{"compound": "zinc-blende ZnS", "space_group": "F-43m", "method": "DFT-LDA", "νH": 0.311, "longitudinal wave velocity of the polycrystalline aggregate [km/s]": 5.610, "aggregate shear-wave velocity VS [km/s]": 2.938, "θD^el [K]": 368.9, "experiment": "Poisson's ratio 0.32 (295 K, Voigt-Reuss-Hill average of measured elastic constants), longitudinal speed of sound 5.31 km/s (sphalerite), transverse speed of sound 2.78 km/s (from the shear modulus and density), Debye temperature 315 K (zincblende)"}
{"compound": "ordered Ta0.5Nb0.5Mo", "space_group": "Cmm2", "method": "r2SCAN meta-GGA", "νH": 0.342, "longitudinal wave velocity of the polycrystalline aggregate [km/s]": 5.364, "aggregate shear-wave velocity VS [km/s]": 2.627, "θD^el [K]": 343.6}
{"compound": "rock-salt strontium sulfide", "system": "+1.5% biaxial strain in the (001) plane", "method": "GGA-PBEsol", "νH": 0.220, "longitudinal wave velocity of the polycrystalline aggregate [km/s]": 5.007, "aggregate shear-wave velocity VS [km/s]": 3.002, "θD^el [K]": 328.5}
{"compound": "alpha-tin", "space_group": "Fd-3m", "method": "GGA-PBEsol", "νH": 0.277, "Vickers hardness (empirical model) [GPa]": 3.312, "longitudinal wave velocity of the polycrystalline aggregate [km/s]": 3.555, "aggregate shear-wave velocity VS [km/s]": 1.973, "θD^el [K]": 200.1, "experiment": "Debye temperature 210 K (gray); Sn (I41/amd): Poisson's ratio 0.36, longitudinal speed of sound 3380 m/s, or 3.38 km/s (293 K), transverse speed of sound 1.67 km/s (298 K); Sn (phase not stated): microindentation hardness 7.1 kgf/mm² (projected-area hardness from both Knoop diagonals, 0.98 N load, high-purity metal, Knoop indenter)"}
{"compound": "rock-salt potassium bromide", "method": "GGA-PBE", "νH": 0.265, "longitudinal wave velocity of the polycrystalline aggregate [km/s]": 2.996, "aggregate shear-wave velocity VS [km/s]": 1.694, "θD^el [K]": 167.1, "experiment": "Poisson's ratio 0.282 (isotropic average of measured elastic constants), longitudinal speed of sound 3.08 km/s (298 K), transverse speed of sound 1.695 km/s (isotropic speed), Debye temperature 180 K (calorimetric, Debye fit near T = 0.3 theta)"}
{"compound": "antifluorite magnesium plumbide", "method": "GGA-PBEsol", "νH": 0.261, "longitudinal wave velocity of the polycrystalline aggregate [km/s]": 3.571, "aggregate shear-wave velocity VS [km/s]": 2.030, "θD^el [K]": 225.3, "experiment": "Poisson's ratio 0.21, Debye temperature 274 K"}
{"compound": "hexagonal lithium phosphide", "system": "+1% biaxial strain in the (11-20) plane", "method": "GGA-PBEsol", "νH": 0.159, "longitudinal wave velocity of the polycrystalline aggregate [km/s]": 7.552, "aggregate shear-wave velocity VS [km/s]": 4.810, "θD^el [K]": 644.7}
{"compound": "Mo-V compound MoV2", "space_group": "Fd-3m", "method": "r2SCAN meta-GGA", "νH": 0.340, "longitudinal wave velocity of the polycrystalline aggregate [km/s]": 6.566, "aggregate shear-wave velocity VS [km/s]": 3.235, "θD^el [K]": 447.0}
{"compound": "B3 beryllium telluride", "method": "PET-OMAD-S (machine-learned potential)", "νH": 0.230, "longitudinal wave velocity of the polycrystalline aggregate [km/s]": 4.623, "aggregate shear-wave velocity VS [km/s]": 2.739, "θD^el [K]": 321.7}
{"compound": "Ti3CdC", "space_group": "Pm-3m", "method": "GGA-PBE", "νH": 0.222, "longitudinal wave velocity of the polycrystalline aggregate [km/s]": 6.906, "aggregate shear-wave velocity VS [km/s]": 4.130, "θD^el [K]": 548.9}
{"compound": "KI", "space_group": "Fm-3m", "method": "DFT-LDA", "νH": 0.302, "longitudinal wave velocity of the polycrystalline aggregate [km/s]": 2.727, "aggregate shear-wave velocity VS [km/s]": 1.452, "θD^el [K]": 141.4, "experiment": "Poisson's ratio 0.282 (298 K, adiabatic, Hill average of single-crystal elastic constants, ultrasonic), longitudinal speed of sound 2.54 km/s (rock salt, single crystal, 298 K, Hill average of single-crystal constants, ultrasonic pulse), transverse speed of sound 1.382 km/s (rock salt, single crystal, 295 K, Hill average of single-crystal constants, ultrasonic pulse), Debye temperature 132 K (cubic)"}
{"compound": "rock-salt CsBr", "space_group": "Fm-3m", "method": "GGA-PBEsol", "νH": 0.303, "longitudinal wave velocity of the polycrystalline aggregate [km/s]": 2.309, "aggregate shear-wave velocity VS [km/s]": 1.229, "θD^el [K]": 113.5, "experiment": "CsBr (CsCl structure, Pm-3m): Poisson's ratio 0.266 (293 K, Hill average of single-crystal constants, ultrasonic pulse); CsBr (CsCl type, Pm-3m): longitudinal speed of sound 2.491 km/s (single crystal, 286 K, Hill average of single-crystal constants, ultrasonic pulse), transverse speed of sound 1.408 km/s (single crystal, 298 K, Hill average of single-crystal constants, ultrasonic pulse), Debye temperature 137.2 K (single crystal, 286 K, from elastic constants, Hill average of single-crystal constants, ultrasonic pulse)"}
{"compound": "cubic diamond (carbon)", "system": "at 4 GPa", "method": "GGA-PBE", "νH": 0.076, "longitudinal wave velocity of the polycrystalline aggregate [km/s]": 18.06, "aggregate shear-wave velocity VS [km/s]": 12.23, "θD^el [K]": 2231, "experiment": "C (Fd-3m) at ambient pressure: transverse speed of sound 12.35 km/s (295 K, Voigt-Reuss-Hill average of measured elastic constants); C (diamond, Fd-3m) at ambient pressure: Poisson's ratio 0.07 (298 K), longitudinal speed of sound 18200 m/s (natural diamond), Debye temperature 2200 K (approximate)"}
{"compound": "antiperovskite Lu3InN", "space_group": "Pm-3m", "method": "GGA-PBEsol", "νH": 0.198, "longitudinal wave velocity of the polycrystalline aggregate [km/s]": 4.358, "aggregate shear-wave velocity VS [km/s]": 2.673, "θD^el [K]": 324.8}
{"compound": "cubic sodium sulfide", "method": "GGA-PBE", "νH": 0.236, "longitudinal wave velocity of the polycrystalline aggregate [km/s]": 5.337, "aggregate shear-wave velocity VS [km/s]": 3.138, "θD^el [K]": 360.4}
{"compound": "rock-salt LiBr", "space_group": "Fm-3m", "system": "at 15 GPa", "method": "GGA-PBE", "νH": 0.278, "longitudinal wave velocity of the polycrystalline aggregate [km/s]": 5.476, "aggregate shear-wave velocity VS [km/s]": 3.038, "θD^el [K]": 404.3, "experiment": "LiBr (Fm-3m) at ambient pressure: Poisson's ratio 0.256 (298 K, isotropic value quoted from compiled elastic data), transverse speed of sound 2.07 km/s (at 298 K); LiBr (NaCl structure, Fm-3m) at ambient pressure: longitudinal speed of sound 3.622 km/s (polycrystal, derived from elastic constants and density, VRH average); LiBr (rock salt, Fm-3m) at ambient pressure: Debye temperature 247.8 K (300 K, from elastic constants, Hill average of room-temperature elastic constants)"}
{"compound": "galena (lead sulfide)", "space_group": "Fm-3m", "method": "GGA-PBEsol", "νH": 0.268, "longitudinal wave velocity of the polycrystalline aggregate [km/s]": 3.668, "aggregate shear-wave velocity VS [km/s]": 2.067, "θD^el [K]": 231.9, "experiment": "Poisson's ratio 0.28 (galena, isotropic mean value for mineral), longitudinal speed of sound 3.649 km/s (295 K, Voigt-Reuss-Hill average of measured elastic constants), transverse speed of sound 1900 m/s, or 1.9 km/s (300 K, ultrasonic pulse-echo), Debye temperature 227 K (cubic, single crystal)"}
{"compound": "NbZn2", "space_group": "Fd-3m", "method": "GGA-PBE", "νH": 0.229, "longitudinal wave velocity of the polycrystalline aggregate [km/s]": 5.974, "aggregate shear-wave velocity VS [km/s]": 3.543, "θD^el [K]": 474.6}
{"compound": "half-Heusler LuPdSb", "space_group": "F-43m", "method": "DFT-LDA", "νH": 0.298, "longitudinal wave velocity of the polycrystalline aggregate [km/s]": 4.216, "aggregate shear-wave velocity VS [km/s]": 2.262, "θD^el [K]": 270.4}
{"compound": "potassium fluoride (KF)", "space_group": "Fm-3m", "method": "DFT-LDA", "νH": 0.294, "longitudinal wave velocity of the polycrystalline aggregate [km/s]": 5.105, "aggregate shear-wave velocity VS [km/s]": 2.759, "θD^el [K]": 354.7, "experiment": "Poisson's ratio 0.27 (rock salt, 298 K, Hill average of single-crystal constants, ultrasonic pulse), longitudinal speed of sound 4.63 km/s (rock salt, 300 K, Hill average of single-crystal constants, ultrasonic pulse), transverse speed of sound 2.571 km/s (rock salt, 295 K, Hill average of single-crystal constants, ultrasonic pulse), Debye temperature 336 K (calorimetric, low-temperature limit)"}
{"compound": "K2Te", "space_group": "Fm-3m", "method": "GGA-PBEsol", "νH": 0.296, "longitudinal wave velocity of the polycrystalline aggregate [km/s]": 3.043, "aggregate shear-wave velocity VS [km/s]": 1.639, "θD^el [K]": 154.6}
{"compound": "barium-I", "method": "GGA-PBEsol", "νH": 0.221, "experiment": "Poisson's ratio 0.28 (bcc, polycrystal, derived from measured elastic moduli)"}
{"compound": "B3 magnesium selenide", "method": "GGA-PBEsol", "νH": 0.358, "longitudinal wave velocity of the polycrystalline aggregate [km/s]": 4.561, "aggregate shear-wave velocity VS [km/s]": 2.147, "θD^el [K]": 242.4}
{"compound": "L12 ScGa3", "method": "GGA-PBEsol", "νH": 0.275, "longitudinal wave velocity of the polycrystalline aggregate [km/s]": 4.727, "aggregate shear-wave velocity VS [km/s]": 2.632, "θD^el [K]": 341.6}
{"compound": "strontiofluorite (strontium fluoride)", "method": "r²SCAN+rVV10", "νH": 0.302, "longitudinal wave velocity of the polycrystalline aggregate [km/s]": 5.384, "aggregate shear-wave velocity VS [km/s]": 2.868, "θD^el [K]": 378.2, "experiment": "Poisson's ratio 0.287 (300 K, Hill average of single-crystal elastic constants), longitudinal speed of sound 5.435 km/s (fluorite), transverse speed of sound 2.856 km/s (fluorite, 295 K, Hill average of single-crystal constants, ultrasonic pulse), Debye temperature 380 K (from elastic constants, ultrasonic elastic constants at low temperature)"}
{"compound": "zinc-blende BeSe", "space_group": "F-43m", "method": "GGA-PBEsol", "νH": 0.226, "longitudinal wave velocity of the polycrystalline aggregate [km/s]": 5.932, "aggregate shear-wave velocity VS [km/s]": 3.531, "θD^el [K]": 454.3}
{"compound": "cubic antiperovskite Ca3NSb", "method": "GGA-PBEsol", "νH": 0.169, "longitudinal wave velocity of the polycrystalline aggregate [km/s]": 5.904, "aggregate shear-wave velocity VS [km/s]": 3.728, "θD^el [K]": 434.1}
{"compound": "zinc-blende InP", "space_group": "F-43m", "system": "+1.2% uniaxial strain along [111]", "method": "GGA-PBEsol", "νH": 0.287, "longitudinal wave velocity of the polycrystalline aggregate [km/s]": 4.761, "aggregate shear-wave velocity VS [km/s]": 2.600, "θD^el [K]": 292.9, "experiment": "unstrained InP (F-43m): Poisson's ratio 0.292 (isotropic average of measured elastic constants), longitudinal speed of sound 5.13 km/s, Debye temperature 321 K; unstrained InP (zincblende, F-43m): transverse speed of sound 3.1 km/s (300 K)"}
{"compound": "zinc-blende CdSe", "space_group": "F-43m", "system": "-1.6% uniaxial strain along [001]", "method": "GGA-PBEsol", "νH": 0.368, "longitudinal wave velocity of the polycrystalline aggregate [km/s]": 3.599, "aggregate shear-wave velocity VS [km/s]": 1.643, "θD^el [K]": 181.2, "experiment": "unstrained CdSe (P63mc): Poisson's ratio 0.37, longitudinal speed of sound 3.68 km/s (polycrystal, 295 K, ultrasonic pulse-echo), transverse speed of sound 1.54 km/s (300 K), Debye temperature 181 K"}
{"compound": "L12 zirconium trialuminide", "method": "GGA-PBE", "νH": 0.238, "longitudinal wave velocity of the polycrystalline aggregate [km/s]": 6.804, "aggregate shear-wave velocity VS [km/s]": 3.990, "θD^el [K]": 509.4, "experiment": "ZrAl3 (I4/mmm): Poisson's ratio 0.19 (single crystal), Debye temperature 577 K (single crystal, 295 K, from elastic constants, ultrasonic velocities)"}
{"compound": "cubic magnesium silicide", "system": "-0.8% biaxial strain in the (001) plane", "method": "GGA-PBEsol", "remark": "doubtful", "νH": 0.182, "experiment": "unstrained Mg2Si (Fm-3m): Poisson's ratio 0.18"}
{"compound": "perovskite KZnF3", "space_group": "Pm-3m", "method": "GGA-PBEsol", "νH": 0.305, "longitudinal wave velocity of the polycrystalline aggregate [km/s]": 5.694, "aggregate shear-wave velocity VS [km/s]": 3.015, "θD^el [K]": 423.9, "experiment": "Poisson's ratio 0.289 (cubic perovskite, 295 K, Hill average of measured single-crystal elastic constants, ultrasonic pulse), longitudinal speed of sound 5.733 km/s (perovskite, 295 K, Hill average of measured single-crystal constants, ultrasonic pulse), transverse speed of sound 3.121 km/s (cubic perovskite, 295 K, isotropic Hill average of measured single-crystal elastic constants, ultrasonic pulse), Debye temperature 437 K (from elastic constants, quoted as experimental)"}